DFT (r2SCAN) run on Rh5Co [P4/mmm] (remark: doubtful) finished: net magnetization = 0.00 μ_B/atom
hybrid DFT (HSE06) run on PtNiCr2N [P4/mmm] finished: net magnetization = 1.58 μ_B/atom
DFT (r2SCAN) run on Fe9SnSi2 [Immm] finished: net magnetization = 1.77 μ_B/atom
DFT (LDA) run on TlNiCoMn [F-43m], fixed MnCoNiSn cell finished: net magnetization = 1.15 μ_B/atom
HSE12 run on Ga2Ni3Mn [P-3m1] finished: net magnetization = 1.17 μ_B/atom
PBEsol+SOC run on PtCo4Sc5 [P4/mmm] finished: net magnetization = 0.13 μ_B/atom
DFT (r2SCAN) run on TiBr2Cl [P1] finished: net magnetization = 0.25 μ_B/atom
PBEsol+SOC run on ZnMnCl2 [C2/m], fixed MnHgCl2 cell finished: net magnetization = 0.00 μ_B/atom
DFT (r2SCAN) run on RuMn3Y2Si4 [C222] finished: net magnetization = 0.81 μ_B/atom
DFT (LDA) run on Pt2Mn [Immm] (remark: not the ground state) finished: net magnetization = 1.14 μ_B/atom
optB88-vdW run on alpha-VSr2O4, +2% (001) biaxial strain finished: net magnetization = 0.12 μ_B/atom
DFT (r2SCAN) run on L12 InNi3, under uniaxial strain of -1.2% in the [001] direction finished: net magnetization = 0.23 μ_B/atom
DFT (r2SCAN) run on NiPt2Fe [P4/mmm], +1% (001) biaxial strain finished: net magnetization = 1.30 μ_B/atom
TM run on WMoOF8 [Cm] finished: net magnetization = 0.18 μ_B/atom
AM05+U run on manganese(II) telluride [Cmc21], +2.4% (100) biaxial strain finished: net magnetization = 0.00 μ_B/atom
DFT (PBEsol) run on CoCu5 [P2/m] finished: net magnetization = 0.20 μ_B/atom
rMS-RPBEl run on TiHfWO6 [P312] finished: net magnetization = 0.22 μ_B/atom
DFT (LDA) run on MoCs2F5 [P4/mmm] (remark: not the ground state) finished: net magnetization = 0.38 μ_B/atom
PBEsol+SOC run on Cu6SiO8 [F-43m] finished: net magnetization = 0.34 μ_B/atom
DFT (PBEsol) run on Heusler Co2MnSi, +4.5% biaxial strain in (110), no Poisson relaxation finished: net magnetization = 1.25 μ_B/atom [measured: unstrained Co2MnSi (Fm-3m): saturation moment per atom 1.225 μB]
hybrid DFT (HSE06) run on ZnFeP2O7 [P1] finished: net magnetization = 0.36 μ_B/atom
r²SCAN+rVV10 run on PtCo4Ti [F-43m] (remark: doubtful) finished: net magnetization = 1.06 μ_B/atom
DFT (PBEsol) run on titanium arsenide [P-6m2], -2% (0001) biaxial strain finished: net magnetization = 0.35 μ_B/atom
DFT (r2SCAN) run on vanadium(III) chloride [R-3c] finished: net magnetization = 0.50 μ_B/atom